Calculated properties

| formula | symmetry | theory | volume per atom [A^3/atom] | experimental value |
|---|---|---|---|---|
| CaIn | Pm-3m | r2SCAN | 28.3 | - |
| thallium calcium chloride | Cmcm | r2SCAN+rVV10 | 27.6 | - |
| ordered In0.5Ga0.5Se | Pm | r2SCAN+rVV10 | 26.9 | - |
| La2NiFeO6 | R-3 | r2SCAN | 11.6 | - |
| TiTcS2Br2 | Imm2 | r2SCAN+rVV10 | 20.6 | - |
| La2Ni2In | Cmmm | r2SCAN | 23.1 | - |
| CuGaSiSe4 | I-4 | r2SCAN+rVV10 | 22.3 | - |
| CdFe2F6 | C2/m | r2SCAN+U | 13.2 | - |
| RaAu2Si2 | I4/mmm | r2SCAN | 22.3 | - |
| lithium titanium silicate | P4/nmm | r2SCAN+D4 | 10.0 | - |
| Cs3Rb(O2)2 | C2 | r2SCAN | 25.2 | - |
| MgPt5P | P4/mmm | r2SCAN | 15.2 | - |
| Pd4Se | P-42_1c | r2SCAN | 15.8 | - |
| BaCoSe2 | C2/c | r2SCAN+rVV10 | 26.8 | - |
| TaHS2 | Cm | r2SCAN+D3 | 15.2 | - |
| Ta7Ru6B8 | P6/m | r2SCAN | 11.6 | - |
| NiSi3P4 | Fmm2 | PBE | 17.7 | NiSi3P4 (I-42m): volume = 17.22 Å³/atom (diffraction) |
| KNiMoF6 | F-43m | r2SCAN+U | 14.9 | - |
| ZnBe2CrN4 | Pmn21 | r2SCAN+rVV10 | 9.1 | - |
| vanadium dioxide | P6_122 | r2SCAN+U | 24.2 | VO2 (P21/c): volume = 9.84 Å³/atom (diffraction) |
| vanadium(V) oxide | P2_1/m | r2SCAN+rVV10 | 13.9 | V2O5 (Pmmn): volume = 12.91 Å³/atom (diffraction) |
| Li2MnO2 | Immm | r2SCAN+rVV10 | 10.5 | Li2MnO2 (P-3m1): volume = 9.38 Å³/atom (diffraction) |
| Sr2FeIrO6 | C2/m | PBE+U | 13.1 | - |
| Cs2CuMnCl6 | I4/mmm | PBE | 29.3 | - |